Calculated properties

compound	space group	system	method	remark	result	measured
orthorhombic Mo2WTa3	Amm2	ε_[010] = -0.75%, uniaxial	DFT-r2SCAN	-	computed band gap 0.00 eV	-
tetragonal FeNaKF4	I4mm	external pressure of 3 GPa	DFT-PBEsol	-	(V − V0)/V0 -5.339 %	-
MoW2Nb2S10	-	isolated sheet	vdW-DF-cx	-	WF 5.94 eV	-
orthorhombic Zn4AgMn3	Cmmm	-	DFT-PBEsol	-	mean atomic volume 13.4 A^3/atom	-
rhombohedral Pb4Ge5C	R3m	-	DFT-r2SCAN	doubtful: it includes the strain energy of another functional's geometry	formation energy from the elements 0.60 eV atom⁻¹	-
dhcp Al	P63/mmc	-	DFT-PBEsol	-	density of electronic states g(E) within roughly 0.2 eV on either side of the Fermi level 0.409 states/eV per atom; average vF 12.68 10⁵ m/s; GH 28.67 GPa; E_VRH 76.81 GPa; c11 127.6 GPa; c12 61.82 GPa	Al (Fm-3m): shear modulus 25 GPa (approximate), Young's modulus 70 GPa (thin rod)
MgZn3O4	Amm2	-0.8% uniaxial strain along [010]	HSE06@PBE	-	computed band gap 2.98 eV	MgZn3O4 (alloy, P63mc): band gap 3.83 eV (film, optical absorption)
trigonal Nb2HfCN2	P3m1	-	DFT-PBEsol	-	density of electronic states g(E) within roughly 0.2 eV on either side of the Fermi level 0.393 states/eV per atom	-
monoclinic yttrium orthotantalate (YTaO4)	P21	+0.5% (010) biaxial strain	DFT-r2SCAN	-	computed band gap 3.62 eV	unstrained YTaO4 (P2/c): band gap 5.1 eV (powder, absorption edge and luminescence excitation)
trigonal Al3P2As	P-3m1	-	GFN1-xTB (tight binding)	-	c44 53.34 GPa; Poisson's ratio νH in the Hill approximation 0.303; longitudinal sound speed in the polycrystalline material 6.291 km/s; isotropic aggregate VS 3.343 km/s; θD^el 432.6 K	-
hexagonal IrMo	P-6m2	-	DFT-PBE	-	mean atomic volume 15.0 A^3/atom	IrMo (Pmma): volume 14.64 Å³/atom (diffraction)
hexagonal CuK5Se3	P-62m	-	PBE+D3	-	me* 0.25 mₑ	-
rhombohedral AgCo	R-3m	(10-11)-layered antiferromagnetic order	DFT-PBEsol	-	magnetic moment 0.00 μ_B/atom	-
cubic ordered Ge0.125Sn0.875	P-43m	-	DFT-r2SCAN	-	mean atomic volume 33.7 A^3/atom	-
tetragonal InNi2Zr2	P4/mbm	-	DFT-PBEsol	-	mean atomic volume 16.7 A^3/atom	-
gamma-indium(II) selenide	R3m	-	DFT (LDA)	-	mean atomic volume 28.2 A^3/atom	-